Simulation summary

crystal & space group & system & method & remark & result & experimental value \\
\hline
GeMg$_2$O$_6$Sn & R3 & under uniaxial strain of +2% in the [11$\bar{2}$0] direction & revPBE+D3 & - & calculated smallest direct gap 3.038 eV & - \\
Cd$_4$Hg$_2$SSe$_5$ & P3m1 & - & LDA & - & volume 27 Å³/atom & - \\
MgAl2 & Fd-3m & -0.75% biaxial strain in the (001) plane & SCAN & - & near-Fermi-level density of states (DOS, window half-width ≈ 0.2 eV) 0.328 states/eV per atom; strain energy 0.595 meV per atom; mean biaxial stress (tension positive) -0.762 GPa & - \\
SSe$_5$Sn$_3$ & - & sheet & GGA-PBEsol & doubtful & CBM depth below vacuum 5.2 eV & - \\
Ag$_2$FeO$_2$ & R$\bar{3}$m & - & PET-OMat-S (machine-learned potential) & doubtful: it relaxed to a cell whose proportions differ from the given one's by over 8%; without LO-TO splitting & highest optical phonon frequency at Γ 568 cm-1 & - \\
Al$_3$AsSb$_2$ & Imm2 & - & PET-MAD-S 1.6 (machine-learned potential) & - & K$_0$ 55 GPa & - \\
C$_2$Ge$_2$Si$_3$Sn & P3m1 & - & rSCAN & doubtful: it includes the strain energy of another functional's geometry & formation energy per atom 0.4 eV atom⁻¹ & - \\
GeSSe & - & sheet, in-plane ε$_{xx}$ = ε$_{yy}$ = -1% & GGA-PBEsol & doubtful: the k-mesh, or the interpolation on it, may be too coarse; without LO-TO splitting & highest optical phonon frequency at Γ 365 cm-1 & - \\
SSeZr & P3m1 & - & PET-OMat-S+D3(BJ) (machine-learned potential) & - & volume 23 Å³/atom & - \\
ordered Sn$_{0.5}$Ge$_{0.5}$Se & Pmn2$_1$ & biaxial ε$_∥$ = -0.75%, (010) plane & rev-vdW-DF2 & - & conduction-band effective mass 0.22 m₀ & - \\
CdAl & R-3m & - & PET-MAD-S 1.6 (machine-learned potential) & - & K$_0$ 74 GPa & - \\
AgAlCuPt & Pmmm & - & SevenNet-l3i5 (machine-learned potential) & - & K$_0$ 153 GPa & - \\
Ta & Im-3m & -1% biaxial strain in the (001) plane & GGA-PBE & - & density 16.58 g/cc; average nearest-neighbor distance 2.866 Å; distance from tantalum to the closest atom in its first coordination shell 2.866 Å; largest Ta–ligand distance in the first coordination shell 2.866 Å; out-of-plane strain normal to (001) 1.186 % & unstrained Ta (cubic, Im-3m): density = 16.6 g/cm³ \\
rutile SnO2 & P42/mnm & - & PBE+D3(BJ) & - & K$_0$ 181 GPa & bulk modulus = 212.3 GPa (cassiterite (rutile structure), 298 K, adiabatic) \\
ordered Mg$_{0.75}$Zn$_{0.25}$O & P4/mmm & under uniaxial strain of -1.2% in the [001] direction & GGA-PBE & - & strain energy 0.987 meV per atom; uniaxial stress (+ tensile, − compressive) -2.569 GPa & - \\
L21 Co$_2$GeZn & - & - & r²SCAN & - & volume 12 Å³/atom & - \\
O$_2$PbSTi & P4/mmm & - & GGA-PBEsol & - & volume 15 Å³/atom & - \\
monoclinic nickel diphosphide & - & biaxial ε$_∥$ = -0.8%, (100) plane & GGA-PBEsol & without LO-TO splitting & highest optical phonon frequency at Γ 474 cm-1 & - \\
CGeW$_2$ & P6$_3$/mmc & - & r²SCAN & - & volume 13 Å³/atom & - \\
GaInMgO$_4$ & R3m & under uniaxial strain of +1% in the [0001] direction & GGA-PBEsol & doubtful & directionally averaged hole effective mass (harmonic mean) 2.857 m₀ & - \\
Gd2O2Te & I4/mmm & - & GGA-PBEsol & - & volume 19 Å³/atom & volume = 19.67 Å³/atom (diffraction) \\
Hg$_2$O (dimercury oxide) & Pn$\bar{3}$m & - & GGA-PBEsol & - & density 10.15 g/cc; average nearest-neighbor distance 2.229 Å; lattice parameter a 5.148 Å; ⟨d⟩ from the Hg site to its 2 NNs 2.229 Å & - \\
alpha-quartz silicon(IV) oxide & - & - & r²SCAN & - & conduction-band effective mass 0.50 m₀ & SiO2 (amorphous): electron mass = 0.5 m_e (film, tunnelling effective mass, thermally grown thin oxide, Fowler-Nordheim tunnelling) \\
AlCNb$_2$ MAX phase & - & under an applied pressure of 6 GPa & PET-MAD-S 1.6 (machine-learned potential) & without LO-TO splitting & highest optical phonon frequency at Γ 638 cm-1 & - \\